Computed values

- zinc-blende CdTe (space group F-43m), +2.4% uniaxial strain along [001]: B3LYP+D3(BJ) calculated Eg 1.83 eV; vs expt.: unstrained CdTe (F-43m): band gap 1.51 eV (single crystal, 300 K, optical absorption)
- InGa2P3 (space group P3m1), +1% biaxial strain in the (0001) plane: PET-OMAD-S (machine-learned potential) strain energy Es 2.042 meV/atom, mean in-plane stress σ∥ (positive = tensile) 1.490 GPa